DFT results

At the DFT (PBEsol) level, TaVN2 (P-6m2) shows a C44 of 253.0 GPa, a ν (Hill average) of 0.208, a polycrystalline P-wave velocity of 7.830 km s⁻¹, a transverse elastic wave velocity in the polycrystal of 4.756 km s⁻¹ and a ΘD (elastic) of 736.9 K.
According to DFT (LDA), orthorhombic CdSe (cadmium selenide) (Cmc21, #36) has a V/N of 27 Å³ per atom. In the lab, CdSe (P63mc) shows a volume of 28.05 Å³/atom (diffraction).
According to DFT (PBEsol), antifluorite Li2Se (Fm-3m) has a κl,avg (300 K) of 11.10 W/m·K and an isotopically pure lattice thermal conductivity κ_pure at room temperature, averaged over x, y and z of 12.13 W/m·K.
According to DFT (LDA), tetragonal Ta2ZrC3 (I4/mmm, #139) has an electronic density of states near the Fermi level (within about 0.2 eV) of 0.297 states/eV per atom.
According to DFT (LDA), Janus SnSSe (P3m1, #156) (+3% equibiaxial strain in (0001)) has a ΔE vs. the undeformed cell of 13.08 meV per atom and an average in-plane stress (tensile positive) of 2.799 GPa.
According to DFT (PBEsol), Sr3SnTe4 (Pm-3m) has a bulk elastic modulus of 37 GPa.
According to DFT (PBE), Cs2AgSbCl6 double perovskite (Fm-3m) (at 2 GPa) has a V/N of 30 Å³ per atom. When Cs2AgSbCl6 (Fm-3m) at ambient pressure is measured, the volume is 30.32 Å³/atom (213 K, diffraction).
According to PET-MAD-S 1.6 (machine-learned potential), trigonal RhPt (P-3m1, #164) (remark: without LO-TO splitting) has a highest Γ-point phonon frequency of 230 cm⁻¹.